Computed values

When Pt2TiZrSi2 (P-4m2) is calculated with DFT (PBEsol) (remark: without LO-TO splitting), the maximum zone-center phonon frequency (no LO-TO splitting) is 352 cm-1.
When TiBaN2 (P4/nmm) is calculated with PET-OMAD-S (machine-learned potential), the C44 is 43.34 GPa, the Poisson's ratio (Voigt–Reuss–Hill average) is 0.302, the vL (polycrystal) is 5.503 km s⁻¹, the transverse wave speed cT in a polycrystalline solid is 2.932 km s⁻¹ and the θD^el is 390.0 K.
When SnMoS4 (Cm) is calculated with r²SCAN+rVV10, the formation enthalpy is -0.48 eV atom⁻¹.
We ran hybrid DFT (HSE06) on YAl5 (P4/mmm) and found that its calculated electronic band gap is 0.00 eV.
When Sr2SbBr (R-3m) is calculated with DFT (PBEsol), the volume is 35.5 Å^3/atom.
When Cs2K2ZnAs2 (R-3m) is calculated with SOGGA, the C13 is 4.79 GPa, the C33 is 36.83 GPa, the C44 is 5.10 GPa, the Poisson's ratio (Voigt–Reuss–Hill average) is 0.275, the vL (polycrystal) is 2.661 km s⁻¹ and the transverse wave speed cT in a polycrystalline solid is 1.484 km s⁻¹.
We ran MACE-MPA-0 (machine-learned potential) on ruthenium dioxide (P4_2/mnm) (biaxially strained by +3% in the (110) plane) and found that its volume is 11.4 Å^3/atom. As measured, unstrained RuO2 (P42/mnm) has a volume of 10.46 Å³/atom (diffraction).
When Ga2Au2CaSr (P-3m1) is calculated with r²SCAN+SOC, the volume is 23.0 Å^3/atom.
When NiTiGe (Pnma) (+2% [010] uniaxial strain, lateral dimensions fixed) is calculated with DFT (PBEsol), the strain energy is 4.370 meV/atom and the uniaxial stress σ (positive in tension) is 5.098 GPa.
We ran DFT (r2SCAN) on Zr2Hf2C (P-3m1) and found that its mean density of states in a window of roughly ±0.2 eV centred on EF is 0.628 states/eV per atom, its Drude plasma energy ħω_p averaged over directions is 3.196 eV, its in-plane Drude plasma frequency is 3.614 eV, its Drude plasma energy ħω_p along the c axis is 2.126 eV, its ρ × λ (directional average) is 18.25 10⁻¹⁶ Ω m² and its product of resistivity and electron mean free path in the ab plane is 15.14 10⁻¹⁶ Ω m².
We ran MS2 on PbCuPtMg (F-43m) (remark: doubtful: it includes the strain energy of another functional's geometry) and found that its formation enthalpy is -0.18 eV atom⁻¹.
We ran r²SCAN+D3(BJ) on ScLuTe2BrCl (Pmm2) (under biaxial strain of +3% in the (001) plane, other dimensions fixed) and found that its strain energy is 16.76 meV/atom and its direction-averaged in-plane stress σip (positive for tension) is 2.694 GPa.